{"formula": "CO₂", "sg": "P4₂/mnm", "case": "at 4 GPa", "xc": "HSE06+D3", "volume [Å³ per atom]": 12, "experiment": "CO2 (Pa-3) at ambient pressure: volume = 14.82 Å³/atom (150 K, diffraction)"}
{"formula": "murdochite-type Mg₆MnO₈", "xc": "r2SCAN meta-GGA", "remark": "doubtful", "hole mass (harmonic mean over directions) [m_e]": 4.463}
{"formula": "MgZnS2", "sg": "P3m1", "xc": "DFT (PBEsol)", "lattice constant a [Å]": 3.893, "lattice constant c [Å]": 6.364, "density [g/cm³]": 3.058, "mean distance to the nearest neighbour [Å]": 2.353}
{"formula": "Pb₄CdSe₂Te₃", "sg": "R3m", "xc": "WC", "remark": "doubtful: it includes the strain energy of another functional's geometry", "formation energy [eV per atom]": -0.4}